cubic ScHf₃C₄ in Pm3̄m was studied in r2SCAN, where its K0 equals 225 GPa.
wurtzite-derived BeSiN₂ was studied in r2SCAN, where its volume per atom equals 8 Å³/atom. Experimentally, it has a volume of 8.36 Å³/atom (diffraction).
Within r2SCAN, TaGa2Si in I4/mmm is found to have a mass per unit volume of 9.44 g/cm3, an E_hull (compound itself excluded from the hull) of 266 meV per atom, a cohesive energy of the solid of 4.60 eV/atom and a Fermi-level density of states of 0.47 per eV per atom.
Within r2SCAN+rVV10, the (110) facet of CuAu-I ordered InGaAs₂ is found to have a surface energy σ of 0.9 J/m².
Within PBEsol, tetragonal Au₆PbSn in P4/nmm is found to have a net magnetization of 0.0 μB per atom.
Sn7Ge15IrO44(AsO4) in P1 (no spin) was studied in r2SCANh, where its ΔHf equals -1.7 eV/atom.
Within r2SCAN+rVV10, orthorhombic In₃Se₂S in Pnnm is found to have a hydrogenic donor binding energy of 12.5 meV, an orbit radius of a donor electron in the hydrogenic model of 32.2 Å and a static permittivity εs in the screened Coulomb potential of a point charge of 17.6.
Within G0W0@r2SCAN, hexagonal NaTlF₄ in P6₃mc is found to have a calculated Eg (G0W0) of 5.65 eV.
trigonal Li₅PbGa₃F₁₈ in P321 was studied in r2SCAN+rVV10, where its shear modulus equals 16 GPa and its Young's modulus equals 43 GPa.
Within HSE06, orthorhombic Mg₃HgO₂F₄ in Cmcm is found to have a net magnetization of 0.0 μB per atom.
tetragonal Lu₂Si₂O₇ in P4₃2₁2 was studied in HSE06, where its calculated electronic band gap equals 7.0 eV. When Lu2Si2O7 (C2/m) is measured, the optical gap is 7.15 eV (10 K, exciton peak in synchrotron VUV luminescence excitation).
Within HSEsol, orthorhombic Cd₂Zn₄(NH₂)₃F₉ in Pmn2₁ is found to have a ΔHf of -1.5 eV/atom.